Q: What does DFT (PBEsol) give for niobium vanadium boride (NbV7B8) (C2) ((001)-plane biaxial strain: +2%)?
A: The density of states N(E) averaged over approximately E_F ± 0.4 eV is 0.374 states/eV per atom, the total energy per atom referenced to zero strain is 15.78 meV per atom and the average in-plane stress (σ_xx + σ_yy)/2 (tensile > 0) is 13.11 GPa.

Q: What does MACE-MPA-0 (machine-learned potential) give for SrMgSi (Pnma)?
A: The volume is 25 A^3/atom.

Task: estimate the DFT (r2SCAN) result for the Ta-W-Al compound Ta2W3Al2 (R-3m).
Answer: density of states N(E) averaged over approximately E_F ± 0.2 eV 0.600 states/eV per atom, G_VRH 44.69 GPa, Young's modulus (Voigt–Reuss–Hill average) 125.4 GPa, elastic stiffness constant C11 345.2 GPa, elastic stiffness constant C12 170.1 GPa and elastic stiffness constant C13 111.4 GPa

Task: estimate the DFT (r2SCAN) result for iron cobalt nickel boride (FeCoNi6B4) (Amm2) (under 8 GPa).
Answer: lattice parameter along the a axis 4.128 Å, lattice parameter b 7.042 Å, cell length c 6.935 Å, crystal density 8.404 g/cm3, average nearest-neighbor distance 2.081 Å and minimum distance from B to its nearest neighbors 2.024 Å

Task: estimate the DFT (PBEsol) result for covellite cupric sulfide (P6_3/mmc).
Answer: reflectance at 589 nm 22.18 %, real part of the complex refractive index at 589 nm 2.631, absorption index k at 589 nm 0.583, real part of the complex refractive index at 193 nm 2.193 and absorption index k at 193 nm 1.508

Q: What does SG4 give for V10Si6C (P-31m)?
A: The density of states N(E) averaged over approximately E_F ± 0.4 eV is 0.711 states/eV per atom.

Task: estimate the rev-vdW-DF2 result for V3Se4Te2 (P3m1) (FM).
Answer: formation energy -0.5 eV per atom

Q: What does SevenNet-l3i5 (machine-learned potential) give for Ir2As3N (P2_1) (remark: doubtful: it relaxed to a cell whose proportions differ from the given one's by over 8%)?
A: The G_VRH is 38.42 GPa, the Young's modulus (Voigt–Reuss–Hill average) is 105.1 GPa, the Poisson's ratio ν_H in the Hill approximation is 0.367, the polycrystalline longitudinal elastic wave velocity v_l is 4.220 km s⁻¹, the v_t (polycrystal) is 1.933 km s⁻¹ and the elastic Debye temperature θ_D is 253.3 K.

Q: What does PET-OMAD-S (machine-learned potential) give for yttrium gallium oxide (Y3GaO6) (Cmc2_1) (under 2.5 GPa)?
A: The volume is 13 A^3/atom.

Q: What does DFT (r2SCAN) give for calcium nickel oxide (CaNiO2) (P4/mmm) (under 8 GPa)?
A: The dilatation ΔV/V is -5.441 %.

Task: estimate the SevenNet-0 (machine-learned potential) result for alpha-tellurium(IV) oxide (P4_12_12) (uniaxial [001] strain of +1%).
Answer: volume 16 A^3/atom
Experiment gives unstrained TeO2 (P41212) a volume of 14.70 Å³/atom (diffraction).

Task: estimate the DFT (r2SCAN) result for calcium rhodium germanide (CaRh3Ge2) (P6/mmm) (uniaxial [0001] strain of -2%).
Answer: total energy per atom referenced to zero strain 5.366 meV per atom and uniaxial stress (+ tensile, − compressive) -4.912 GPa